DFT results

At the PET-OMat-S (machine-learned potential) level, hcp elemental cadmium (remark: doubtful: it relaxed to a cell whose proportions differ from the given one's by over 8%) shows a V/N of 23 Å³/atom. Experiment gives it a volume of 21.59 Å³/atom (diffraction).

At the RPBE level, B2 RuTi (Pm-3m) shows an average DOS within approximately ±0.2 eV of the Fermi level of 0.274 states/eV per atom, a ⟨vF⟩ of 6.160 10⁵ m/s, a modulus of rigidity (Hill average) of 104.0 GPa, a Young's modulus (Voigt–Reuss–Hill average) of 266.7 GPa, a C11 of 396.5 GPa and a C12 of 108.7 GPa.

According to PET-MAD-S 1.6+D3(BJ) (machine-learned potential), ScInN2 (I41/amd) has a V/N of 12 Å³/atom.

At the r2SCAN+rVV10 level, NbWCo₆ (P-6m2) (+2.4% biaxial strain in the (0001) plane) shows an average DOS within approximately ±0.2 eV of the Fermi level of 0.918 states/eV per atom.

According to PBE, FeBi (Cmcm) (remark: not the ground state) has a D_calc of 10.64 g/cc, a mean nearest-neighbor separation of 2.756 Å, a lattice constant a of 3.961 Å, a length of lattice vector b of 7.628 Å, a cell length c of 5.472 Å and a mean distance between the bismuth site and the 6 closest atoms of 2.781 Å.

At the r2SCAN+rVV10 level, L12 HfIr₃ shows a C44 of 229.2 GPa, a Poisson's ratio νH in the Hill approximation of 0.264, a longitudinal acoustic velocity (polycrystalline average) of 5.139 km/s, a shear sound speed (polycrystalline) of 2.909 km/s and a θD^el of 388.6 K.

At the PBE level, CsLaZr₂O₆ (Amm2) shows a ΔHf of -3.1 eV atom⁻¹.

According to MACE-MPA-0 (machine-learned potential), YScN₂ (P4/mmm) has a modulus of rigidity (Hill average) of 142.6 GPa, a Young's modulus (Voigt–Reuss–Hill average) of 339.8 GPa, a C11 of 374.9 GPa, a C12 of 79.07 GPa, a C13 of 94.12 GPa and a C33 of 368.5 GPa.